Compound & Symmetry & Case & Method & Remark & Average volume per atom [Å^3/atom] & experimental value \\
\hline
LaScGa2 & P4/mmm & +1% uniaxial strain along [001] & DFT (PBEsol) & - & 21.7 & - \\
rhombohedral RhIr & R$\bar{3}$m & - & DFT-LDA & - & 13.6 & - \\
rhombohedral Sc$_{2}$SeO & R$\bar{3}$m & - & r²SCAN+D3(BJ) & - & 15.1 & - \\
hexagonal CuLaMg$_{2}$P$_{3}$ & P6$_{3}$/mmc & - & r²SCAN+SOC & - & 22.2 & - \\
triclinic Al$_{4}$Se$_{4}$BrClI$_{2}$ & P1 & - & r²SCAN+D3(BJ)-ATM & - & 30.6 & - \\
trigonal GaTaTiC & P$\bar{3}$m1 & +1.5% equibiaxial strain in (0001) & r2SCAN meta-GGA & - & 14.2 & - \\
cubic zirconium(IV) oxide & Fm$\bar{3}$m & - & r²SCAN+D3(BJ)-ATM & - & 10.9 & volume = 10.99 Å³/atom (diffraction) \\
orthorhombic In$_{2}$Pd$_{3}$AgAu$_{2}$ & C222 & - & HSE06 hybrid DFT & - & 17.1 & - \\
tetragonal Ag$_{5}$Rh & P4/mmm & - & HSE06 hybrid DFT & - & 17.1 & - \\
CaMgPd2O6 & Amm2 & - & r²SCAN+D3(BJ) & - & 10.5 & - \\
tetragonal PbSn$_{2}$Si$_{5}$ & P$\bar{4}$2m & - & PET-MAD-S 1.6 (machine-learned potential) & - & 26.0 & - \\
trigonal GaAsSiSe & P3m1 & - & SevenNet-l3i5+D3(BJ) (machine-learned potential) & - & 23.2 & - \\
trigonal Ga$_{2}$Rh$_{2}$Ge & P$\bar{3}$m1 & - & r²SCAN+rVV10 & - & 15.3 & - \\
Cd6S5Te & Cm & - & PET-OMat-S (machine-learned potential) & - & 27.7 & - \\
monoclinic PdTlRbF$_{3}$Br & Pm & -2% equibiaxial strain in (001) & vdW-DF & - & 24.2 & - \\
hexagonal BaSi$_{2}$ (barium silicide) & P6/mmm & under uniaxial strain of -1% in the [11$\bar{2}$0] direction & BEEF-vdW & - & 25.3 & unstrained BaSi2 (P6/mmm): volume = 26.87 Å³/atom (diffraction) \\
Ti6Nb4CoPd & I4/mmm & +1.5% biaxial strain in the (110) plane & HSE06 hybrid DFT & - & 16.3 & - \\
orthorhombic Co$_{3}$RhPd & Cmmm & - & HSE12 & doubtful: the cell isn't fully relaxed & 13.3 & - \\
monoclinic Pb$_{5}$Se$_{4}$Te & C2/m & - & r2SCAN meta-GGA & - & 30.5 & - \\
rhombohedral AgAuCl$_{6}$ & R$\bar{3}$ & -1.5% equibiaxial strain in (0001) & CHGNet 0.3.0 (machine-learned potential) & - & 24.3 & - \\
rhombohedral Au$_{3}$Sr$_{2}$Ge & R$\bar{3}$m & +0.75% equibiaxial strain in (0001) & HSE06 hybrid DFT & - & 23.1 & - \\
Pb6SSe5 & C2/m & +0.5% biaxial strain in the (100) plane & GFN1-xTB (tight binding) & - & 25.5 & - \\
L12 Ir$_{3}$Ti & Pm$\bar{3}$m & - & vdW-DF2 & - & 15.7 & volume = 14.36 Å³/atom (diffraction) \\
Sn3Si2Ge2C3 & Cm & - & r²SCAN+D3(BJ)-ATM & - & 16.9 & - \\
BaCaGa4O8 & Imm2 & at 20 GPa & PET-OMAD-S (machine-learned potential) & - & 11.8 & BaCaGa4O8 (Imm2) at ambient pressure: volume = 14.01 Å³/atom (293 K, diffraction) \\
hexagonal Te$_{2}$Se & P6$_{3}$mc & under uniaxial strain of +3% in the [1$\bar{1}$00] direction & PET-OMat-S+D3(BJ) (machine-learned potential) & - & 29.3 & - \\
monoclinic Ca$_{2}$BaC$_{3}$N$_{6}$ & C2/m & - & PET-OMAD-S (machine-learned potential) & - & 15.9 & - \\
hexagonal Ag$_{3}$B & P6$_{3}$22 & - & DFT (PBEsol) & - & 14.9 & - \\
orthorhombic PbTi & Cmcm & - & HISS & - & 21.4 & - \\
tetragonal NaLiSO$_{4}$ & I$\bar{4}$ & - & r2SCAN meta-GGA & - & 13.5 & NaLiSO4 (P31c): volume = 11.83 Å³/atom (296 K, diffraction) \\
scheelite-type calcium molybdenum oxide & I4$_{1}$/a & -1% equibiaxial strain in (001) & MACE-MPA-0 (machine-learned potential) & - & 13.6 & unstrained CaMoO4 (I41/a): volume = 12.99 Å³/atom (298 K, diffraction) \\
Fr2CsI3Cl6 & C2/m & - & r²SCAN+D4 & - & 36.2 & - \\